Simulation summary

Formula; Space group; Case; Theory; V/N [Å³ per atom]; measured
rutile tin(IV) oxide; -; +0.75% biaxial strain parallel to (001); PBE; 12.7; unstrained SnO2 (P42/mnm): volume 11.91 Å³/atom (diffraction)
Cd2ZnSe3; I-4m2, no. 119; -; Stillinger-Weber (force field); 25.9; -
rock-salt zirconium(IV) carbide; Fm-3m, no. 225; P = 2 GPa; MACE-MPA-0 (machine-learned potential); 13.1; ZrC (Fm-3m) at ambient pressure: volume 12.98 Å³/atom (298 K, diffraction)
ZrTiW2N4; I-4m2, no. 119; -; PBEsol; 10.2; -
WC-type HfS; P-6m2; -; PBEsol; 16.6; -
cubic cadmium difluoride; -; -; PBEsol; 13.0; volume 13.03 Å³/atom (diffraction)
MgAl2O4 spinel; Fd-3m; at 3 GPa; PET-OMAD-S (machine-learned potential); 9.4; MgAl2O4 (Fd-3m) at ambient pressure: volume 9.87 Å³/atom (diffraction)
rock-salt zinc monoselenide; -; -; PET-OMAD-S (machine-learned potential); 18.3; ZnSe (F-43m): volume 22.76 Å³/atom (diffraction)